DFT results

formula & space group & system & method & remark & result & experimental value \\
\hline
InGa3AlN5 & Cm & - & DFT (PBE) & - & calculated energy gap 1.24 eV & - \\
Cd1 Mg1 O6 Sn2 & R3 & at 2.5 GPa & DFT (PBEsol) & - & calculated lowest direct band-gap energy E_dir 1.888 eV & - \\
B2 CoFe & - & - & EAM (force field) & - & energy relative to the Cmmm phase 7.65 meV per atom & - \\
Hg1 Se1 Te2 Zn2 & P3m1 & at 6 GPa & Stillinger-Weber (force field) & - & lowest optical phonon frequency at Γ (imaginary shown as negative) 44.71 cm⁻¹ & - \\
H3 K1 Mn1 & Pm-3m & using the RbMnH3 cell parameters & DFT (PBEsol) & - & average nearest-neighbor distance 2.157 angstrom; avg. NN distance at the K site (12 neighbors) 2.817 angstrom & - \\
wurtzite CdS & P63mc & - & PET-OMat-S+D3(BJ) (machine-learned potential) & - & V/N 25.2 Å³/atom & volume = 25.12 Å³/atom (diffraction) \\
Cd1 Mn1 Sb2 & P4/nmm & - & AM05 & - & highest spin magnetic moment among all atomic sites 3.462 Bohr magnetons & - \\
Ga2 Ni3 O8 V1 & R-3m & - & DFT (r2SCAN) & - & net magnetic moment μ 0.50 Bohr magnetons per atom & - \\
Mo1 N2 V1 & Pmm2 & - & DFT (PBEsol) & - & electronic density of states near the Fermi level (within about 0.2 eV) 0.489 states/eV per atom; mean magnitude of the group velocity on the Fermi surface 3.792 10⁵ m/s & - \\
Cd1 S2 Se2 Zn3 & P3m1 & - & DFT (PBE) & - & me* 0.11 m₀ & - \\
Br2 Se1 Si1 & C2/m & - & rSCAN & doubtful: it includes the strain energy of another functional's geometry & ΔEf -0.16 eV atom⁻¹ & - \\
Al1 As2 Ga2 Sb1 & P3m1 & - & DFT (PBE) & - & incompressibility 56 GPa & - \\